Calculated properties

## Fe3Ni5 intermetallic [Pmm2], +0.5% isotropic strain within the (001) plane
LDA results
calculated electronic band gap: 0.00 eV

## CuGaSSe [Cc], -2.4% isotropic strain within the (100) plane
B3LYP results
calculated electronic band gap: 1.90 eV
expt.: unstrained CuGaSSe (I-42d): band gap 2.08 eV (experimental value quoted from Samanta)

## Sb3AlAs4 [Pmm2]
PBEsol results
calculated electronic band gap: 0.00 eV

## diphosphorus triselenide [P21/c]
PBE+D3(BJ) results
calculated electronic band gap: 1.39 eV

## Ga3Al3P5As [P3m1], -0.5% biaxial strain in the (0001) plane
rSCAN results
calculated electronic band gap: 1.54 eV

## CaMgAsI [Pmm2]
PBE+SOC results
calculated electronic band gap: 1.13 eV

## YInGaN3 [C2/m], at 6 GPa
HSE06@PBE results
calculated electronic band gap: 1.76 eV

## Mg3Hg3Se2Te4 [P3m1], fixed Cd3Hg3Se2Te4 cell
HSE06 results
calculated electronic band gap: 0.86 eV

## HfZrNb2O8 [P2], on the lattice of HfZrTi2O8
r2SCAN results
calculated electronic band gap: 0.00 eV

## scandium aluminate [Cm], -2.4% [001] uniaxial strain
PBEsol results
calculated electronic band gap: 3.95 eV

## CoRu [P63/mmc]
WC results
calculated electronic band gap: 0.00 eV

## barium indium niobate [P4/mmm]
HSE06@PBE results
calculated electronic band gap: 2.01 eV

## rutile-type magnesium fluoride, +0.8% isotropic strain within the (001) plane
GW (G0W0 from PBE) results
calculated electronic band gap: 11.06 eV
expt.: unstrained MgF2 (P42/mnm): band gap 12.4 eV (reflectance)

## Mg6S5Te [P3m1]
revPBE results
calculated electronic band gap: 1.42 eV

## Sr3Zr2SnO9 [P4/mmm]
HSE06 results
calculated electronic band gap: 4.52 eV

## barium aluminum tantalate [Fm-3m], input cell with Fm-3m symmetry
HSE06@PBE results
calculated electronic band gap: 5.48 eV

## antiperovskite Sc3InB [Pm-3m], at 6 GPa
AM05 results
calculated electronic band gap: 0.00 eV

## hafnium silicate [F-43m], -2.4% isotropic strain within the (001) plane
GW (G0W0 from PBE) results
calculated electronic band gap: 6.99 eV
expt.: unstrained HfSiO4 (amorphous): band gap 6.0 eV

## Sb7GaP4As4 [Pmm2]
PBE results
calculated electronic band gap: 0.00 eV

## ScCu2GaO4 [P-3m1], +1.5% biaxial strain in the (0001) plane
PBE results
calculated electronic band gap: 0.78 eV

## Na2LiSbO4 [P-6m2]
PBEsol results
calculated electronic band gap: 0.00 eV

## VZr3N4 (vanadium zirconium nitride) [Cmmm]
r2SCAN results
calculated electronic band gap: 0.00 eV

## In2S3 [R-3m], -1.5% biaxial strain in the (0001) plane
HSE06@PBE results
calculated electronic band gap: 1.31 eV
expt.: unstrained In2S3 (I41/amd): band gap 2.12 eV (powder, optical characterisation)

## NbTaSi2 [P4/mmm], on the lattice of HfTaSi2
LDA results
calculated electronic band gap: 0.00 eV